PET-MAD-S 1.6 (machine-learned potential) run on CoB (Pnma), (100) plane strained biaxially by +0.75% finished: energy relative to the unstrained cell = 1.257 meV/atom, mean in-plane stress, positive in tension = 3.694 GPa
DFT (PBEsol) run on MgZnSeTe (Pmm2) finished: bulk modulus = 48 GPa
MACE-MPA-0 (machine-learned potential) run on AlCu₃Co₄ (Cm) finished: lowest optical phonon at the zone centre (negative if imaginary) = 98.80 cm⁻¹
rVV10 run on CO₂ (P4₂/mnm), pressurized to 1 GPa (remark: without LO-TO splitting) finished: highest zone-center phonon = 2277 cm-1 [measured: CO2 (alpha-CO2 (cubic), Pa-3): highest zone-centre phonon 2344 cm⁻¹ (film, 65 K, infrared transmission spectroscopy)]